Calculated properties

| compound | symmetry | system | theory | work function [eV] | experimental value |
|---|---|---|---|---|---|
| NiCu4 | C2/m | (100) surface, 3.6 Å film | PW91 | 4.79 | - |
| (010) W₂Ag surface | Fmmm | d_slab = 11.1 Å | PBE | 4.69 | - |
| 3R-NbS₂ | - | sheet, N = 2 layers | PBE+D3(BJ) | 6.11 | - |
| (100) TiW₂ surface | Fmmm | d_slab = 7.8 Å | PBEsol | 4.08 | - |
| (112̄0) CoAg surface | P6̄m2 | d_slab = 5.3 Å | PBEsol | 4.39 | - |
| MoAg | P21/m | (010) surface, 6.1 Å film | PBE | 4.50 | - |
| (101) LaMn₂Si₂ surface | I4/mmm | d_slab = 3.8 Å | PBE | 4.62 | - |
| (101̄0) NiAs-type PtSn surface | P6₃/mmc | d_slab = 14.3 Å | r2SCAN | 4.44 | - |
| (100) ordered NiGe₀.₅Si₀.₅ surface | P2₁ | d_slab = 9.3 Å | PBE | 4.57 | - |
| (110) body-centered cubic Mo surface | - | d_slab = 20.1 Å | PBEsol | 4.65 | work function = 4.95 eV ((110) face) |
| delta-Al3Ni2 | P-3m1 | (0001) surface, 4.9 Å film | PBE+D2 | 4.43 | - |
| (112̄0) GeSiC surface | P3m1 | d_slab = 9.9 Å | PBEsol | 4.46 | - |